Simulation summary

Calculations on Dion–Jacobson layered perovskite CsLaTa₂O₇ with HSE06 yield a calculated smallest direct band-gap energy Eg,dir of 4.06 eV and a calculated energy gap including spin-orbit interaction of 3.83 eV. Calculations on NaLiMgSn₂Se₄ in R3m with HSE06 yield a calculated smallest direct band-gap energy Eg,dir of 1.36 eV. With HSE06, we obtain for YInSe₂ in R3̄m a calculated smallest direct band-gap energy Eg,dir of 2.10 eV and a calculated energy gap including spin-orbit interaction of 1.22 eV. When Ba3GeO5 (tetragonal) is measured, the density is 5.79 g/cm³. With HSE06, we obtain for Ba₃GeO₅ in P4/ncc a calculated smallest direct band-gap energy Eg,dir of 4.73 eV, a density of 5.89 g cm⁻³ and an energy relative to competing phases of -7 meV atom⁻¹. With HSE06, we obtain for orthorhombic SiS₂ in Ibam a calculated smallest direct band-gap energy Eg,dir of 4.36 eV. Calculations on BaSr₃Hf₂O₇S in Cmmm with HSE06 yield a calculated smallest direct band-gap energy Eg,dir of 4.39 eV. Calculations on CsAlGeO4 in Pma2 with HSE06 yield a calculated smallest direct band-gap energy Eg,dir of 4.67 eV and a calculated energy gap including spin-orbit interaction of 4.66 eV. With HSE06, we obtain for CaY₂O₄ in Fd3̄m a calculated smallest direct band-gap energy Eg,dir of 5.93 eV and a calculated energy gap including spin-orbit interaction of 5.81 eV. Calculations on CaSnTeO₆ in Pna2₁ with HSE06 yield a calculated smallest direct band-gap energy Eg,dir of 3.89 eV. Measurements on Zn2Mo3O8 (P63mc) find a smallest direct gap of 1.9 eV (single crystal, photoelectrochemical photocurrent spectrum) and a band gap of 1.9 eV. Calculations on Zn₂Mo₃O₈ in P6₃mc with HSE06 yield a calculated smallest direct band-gap energy Eg,dir of 2.99 eV, a calculated energy gap including spin-orbit interaction of 2.99 eV and a density of 6.38 g cm⁻³. Calculations on AgBeAuO₄ in Cmme with HSE06 yield a calculated smallest direct band-gap energy Eg,dir of 1.54 eV and a calculated energy gap including spin-orbit interaction of 1.51 eV. Calculations on K₃Cu₃W₂S₇ in P2₁ with HSE06 yield a calculated smallest direct band-gap energy Eg,dir of 0.65 eV. Calculations on Cs₂KNa₄SbTe₂ in I4/mmm with HSE06+D3 yield a calculated smallest direct band-gap energy Eg,dir of 2.00 eV and a density of 3.91 g cm⁻³. Measurements on MgS (Fm-3m) find a density of 2.68 g/cm³ (pycnometry). Calculations on NiAs-type MgS with HSE06+D3 yield a calculated smallest direct band-gap energy Eg,dir of 5.11 eV and a density of 2.79 g cm⁻³. Experimentally, BiB3O6 (C2) has a band gap of 4.55 eV (single crystal). Experimentally, BiB3O6 (α, C2) has a density of 5.033 g/cm³ (single crystal). Calculations on BiB₃O₆ in Pca2₁ with HSE06 yield a calculated smallest direct band-gap energy Eg,dir of 5.47 eV, a calculated energy gap including spin-orbit interaction of 4.35 eV, a density of 6.36 g cm⁻³ and an energy relative to competing phases of 10 meV atom⁻¹. Calculations on KBa₂PCl₂ in P6₃/mmc with HSE06 yield a calculated smallest direct band-gap energy Eg,dir of 2.07 eV and a calculated energy gap including spin-orbit interaction of 2.06 eV. Calculations on Ta₂Mo₃O₁₄ in R3̄m with r2SCAN+rVV10 yield a calculated smallest direct band-gap energy Eg,dir of 1.85 eV. With HSE06, we obtain for SrZrN₂ in R3̄m a calculated smallest direct band-gap energy Eg,dir of 1.72 eV, a calculated energy gap including spin-orbit interaction of 1.13 eV, a density of 5.95 g cm⁻³ and an energy relative to competing phases of 11 meV atom⁻¹. With HSE06, we obtain for Rb₂ScCuP₂ in P4̄m2 a calculated smallest direct band-gap energy Eg,dir of 2.05 eV and a calculated energy gap including spin-orbit interaction of 2.02 eV. With HSE06, we obtain for CsAgPH in Pnma a calculated smallest direct band-gap energy Eg,dir of 2.82 eV. Calculations on MgBeAlF7 in Cmce with HSE06 yield a calculated smallest direct band-gap energy Eg,dir of 9.50 eV, a density of 2.83 g cm⁻³ and an energy relative to competing phases of 48 meV atom⁻¹. Calculations on AgHg2InTe4 in I-42m with HSE06+D3 yield a calculated smallest direct band-gap energy Eg,dir of 0.58 eV, a calculated energy gap including spin-orbit interaction of 0.31 eV, a density of 7.16 g cm⁻³ and an energy relative to competing phases of 5 meV atom⁻¹. With HSE06+D3, we obtain for Al2GeSe in I-42d a calculated smallest direct band-gap energy Eg,dir of 1.95 eV, a calculated energy gap including spin-orbit interaction of 1.73 eV, a density of 3.72 g cm⁻³ and an energy relative to competing phases of 46 meV atom⁻¹. Calculations on Zn2(OH)3Cl in Pnma with HSE06 yield a calculated smallest direct band-gap energy Eg,dir of 4.81 eV.